DFT results

spinel CdCr₂Se₄ (111) surface in Fd-3m | r²SCAN | surface energy γ: 0.80 J/m^2
monoclinic CuPd(HCO₃)(NO₃)₃ in P2₁ | r²SCAN+U+rVV10 | energy relative to competing phases: 40 meV per atom
rhombohedral Ca₈Cd₂As₂S₇ in R-3m | r²SCAN+rVV10 | mass density: 3.46 g/cm3 | energy relative to competing phases: 32 meV per atom | atomisation energy per atom: 4.52 eV/atom
monoclinic CaZn₁₅S₁₆ in Pm | r²SCANh | mass density: 3.95 g/cm3 | energy relative to competing phases: 33 meV per atom
Ir3Sb2Te6 in R-3 | r²SCAN | bulk modulus B: 76 GPa
orthorhombic PbO₂ in Pnma | r²SCAN | shear modulus: 36 GPa | Young's modulus: 88 GPa
monoclinic Ca₇Mn₁₆BeAs₁₆ (11-1) surface in Cm | r²SCAN | surface energy γ: 0.59 J/m^2
rhombohedral KLiTlMgSbSe₄ (10-17) surface in R3m | r²SCAN+rVV10 | surface energy γ: 0.35 J/m^2
monoclinic LiAg₃Te₂ (101) surface in P2₁/c | r²SCAN (remark: perhaps lowered by a distortion) | surface energy γ: 0.19 J/m^2
tetragonal V₄WC₄ in I4/m | r²SCAN | mass density: 8.06 g/cm3 | energy relative to competing phases: 75 meV per atom | atomisation energy per atom: 6.84 eV/atom | DOS at the Fermi level: 0.47 per eV per atom
monoclinic NaSbO₂(OH)₂ in C2/m | HSE06 | calculated direct band gap: 4.70 eV
hexagonal Zr₂VAl₃ in P6₃/mmc | r²SCAN | highest magnetic moment on any atom: 2.17 μB | magnetization: 0.22 T | spin polarization ratio at the Fermi energy (absolute value): 53 % | energy of the lowest non-ferromagnetic order relative to the ferromagnetic state: 185 meV per magnetic atom
CaC2-III in C2/m | HSE06 | calculated band-gap energy: 3.59 eV
triclinic Na₈GaAl₄HSi₆BO₂₆F in P1 | r²SCAN | enthalpy of formation: -2.70 eV/atom
monoclinic Li₂ZrO₃ in C2/c | G0W0 with spin-orbit coupling | calculated band-gap energy: 6.31 eV; vs experiment: smallest direct gap 5.5 eV (powder, UV-vis diffuse reflectance)
cubic GdAl₂ in Fd-3m | r²SCAN | calculated band-gap energy: 0.00 eV